{"compound": "trigonal CN2TiV2", "space_group": "#164", "system": "constrained to the TiNb2CN2 lattice", "method": "HSE06", "calculated energy band gap [eV]": 0.00}
{"compound": "Ca4Po3Te", "space_group": "Pm-3m", "method": "LDA", "calculated energy band gap [eV]": 1.05}
{"compound": "β-strontium cyanamide", "system": "external pressure of 6 GPa", "method": "TPSS", "calculated energy band gap [eV]": 3.80}
{"compound": "tetragonal HgNa2S4Si", "space_group": "#121", "system": "-3% uniaxial deformation along [110]", "method": "r²SCAN", "remark": "without LO-TO splitting", "ω_max(Γ) [cm⁻¹]": 539}
{"compound": "monoclinic Co2Ge2In", "space_group": "#12", "method": "HSE06", "calculated energy band gap [eV]": 0.00}
{"compound": "BaCu2S2", "space_group": "I41/amd", "method": "PET-OMAD-S (machine-learned potential)", "atomic volume [Å³/atom]": 24.1, "measured": "BaCu2S2 (Pnma): volume = 19.67 Å³/atom (diffraction)"}
{"compound": "cubic AsLi3Se4", "space_group": "#215", "method": "SCAN+rVV10", "remark": "doubtful", "directionally averaged hole effective mass (harmonic mean) [m_e]": 1.472}
{"compound": "hexagonal Ga5PtSc3", "space_group": "#189", "method": "r2SCAN+D3(BJ)", "atomic volume [Å³/atom]": 17.1}